{"formula": "cubic VN (vanadium nitride)", "sg": "Fm-3m", "case": "same cell size and shape as NbN", "xc": "WC", "magnetic moment [μB/atom]": 0.44}
{"formula": "orthorhombic PbVOF4", "sg": "Fdd2", "xc": "PBE+U", "magnetic moment [μB/atom]": 0.14}
{"formula": "orthorhombic Ru-Co compound Ru11Co", "sg": "Pmm2", "xc": "rVV10", "magnetic moment [μB/atom]": 0.06}
{"formula": "V8TlO13", "sg": "P1", "xc": "PBE+U", "magnetic moment [μB/atom]": 0.04}
{"formula": "tetragonal LaFePtGe2 (lanthanum iron platinum germanide)", "sg": "I-4m2", "case": "(001)-plane biaxial strain: +1.5%", "xc": "PBE", "magnetic moment [μB/atom]": 0.48}
{"formula": "CsCl-type GdCu", "xc": "PBEsol", "magnetic moment [μB/atom]": 3.59}
{"formula": "HfNbTi2O8", "sg": "Pm", "xc": "PBEsol", "magnetic moment [μB/atom]": 0.05}
{"formula": "monoclinic Co-Pd-Ni compound CoPd3Ni2", "sg": "C2/m", "case": "-4.5% [001] uniaxial strain", "xc": "LDA (VWN)", "magnetic moment [μB/atom]": 0.69}
{"formula": "rhombohedral Hf2NbCr2N5 (hafnium niobium chromium nitride)", "sg": "R3m", "xc": "PBE", "magnetic moment [μB/atom]": 0.44}
{"formula": "orthorhombic CaRhCrO4 (calcium rhodium chromium oxide)", "sg": "P2_12_12_1", "xc": "r2SCAN", "magnetic moment [μB/atom]": 0.00}
{"formula": "trigonal Au-Co-Sn compound Au2Co7Sn3", "sg": "P3m1", "xc": "PBE", "magnetic moment [μB/atom]": 0.71}
{"formula": "trigonal TaVSn2S6TeSe", "sg": "P3m1", "case": "(0001)-plane biaxial strain: +2.4%", "xc": "HSEsol", "magnetic moment [μB/atom]": 0.13}
{"formula": "tetragonal Sr-V-Bi compound SrVBi2", "sg": "I4/mmm", "xc": "PBEsol", "magnetic moment [μB/atom]": 0.73}
{"formula": "trigonal VSnSe4 (vanadium tin selenide)", "sg": "P-3m1", "xc": "LDA", "magnetic moment [μB/atom]": 0.18}
{"formula": "bcc Fe", "sg": "Im-3m", "observed": "saturation moment per atom 2.22 μB (ground state)", "xc": "r2SCAN", "magnetic moment [μB/atom]": 2.62}
{"formula": "orthorhombic FeB (iron boride)", "sg": "Pnma", "case": "-1.2% [010] uniaxial strain", "observed": "unstrained FeB (FeB type, Pnma): saturation moment per atom 0.56 μB (bulk magnetic measurements)", "xc": "PBEsol", "magnetic moment [μB/atom]": 0.56}
{"formula": "trigonal Cd3MnAs2I2", "sg": "P3m1", "xc": "HSE06", "magnetic moment [μB/atom]": 0.62}
{"formula": "rhombohedral Co-Pd-Ni compound Co2PdNi2", "sg": "R-3m", "case": "(0001)-plane biaxial strain: +2%", "xc": "LDA", "magnetic moment [μB/atom]": 1.03}
{"formula": "rhombohedral Mn-Co compound MnCo3", "sg": "R-3m", "case": "(0001)-plane biaxial strain: -1%", "observed": "unstrained Co0.75Mn0.25 (alloy, Fm-3m): saturation moment per atom 0.5 μB (magnetisation)", "xc": "PBE", "magnetic moment [μB/atom]": 1.98}
{"formula": "trigonal Co-Rh compound CoRh", "sg": "P3m1", "case": "same cell size and shape as CoFe", "xc": "LDA", "remark": "doubtful", "magnetic moment [μB/atom]": 0.26}
{"formula": "hexagonal Ba2Mn2Sb2O", "sg": "P6_3/mmc", "case": "(0001)-plane biaxial strain: +1%", "xc": "PBEsol", "magnetic moment [μB/atom]": 1.37}
{"formula": "orthorhombic FeVO4 (iron vanadium oxide)", "sg": "F222", "case": "same cell size and shape as FeNbO4", "xc": "PBEsol", "magnetic moment [μB/atom]": 0.00}
{"formula": "monoclinic VOCl", "sg": "P2/c", "xc": "rev-vdW-DF2", "magnetic moment [μB/atom]": 0.00}
{"formula": "B8 FeO", "sg": "P63/mmc", "case": "+4.5% uniaxial strain along [11-20]", "xc": "PBE", "magnetic moment [μB/atom]": 0.00}